DFT results

Task: estimate the HISS+SOC result for BaSF₆ (C2).
Answer: computed band gap 7.0 eV

Q: What does GW (G₀W₀@PBE) give for half-Heusler MgPtSn?
A: The computed band gap is 0.0 eV.

Task: estimate the LDA+U result for Sc2TiO5 (Cmcm).
Answer: computed band gap 3.4 eV

Task: estimate the GAM result for monoclinic In₂Ge₂O₇ (+1% isotropic strain within the (001) plane).
Answer: computed band gap 1.8 eV
Experimentally, unstrained In2Ge2O7 (C2/m) has a band gap of 4.43 eV.

Q: What does HSE06 give for MgScPt (Cmcm)?
A: The computed band gap is 0.0 eV.

Task: estimate the r²SCAN result for monoclinic Cu₂SiS₃.
Answer: computed band gap 1.6 eV
Experimentally, it has a band gap of 2.56 eV (powder).

Task: estimate the r2SCAN+SOC result for Ta₃Nb₃As₃Sb₂P (C2) (external pressure of 2 GPa).
Answer: computed band gap 0.0 eV

Task: estimate the HSE06 result for CdBeSeTe (P3m1).
Answer: computed band gap 1.3 eV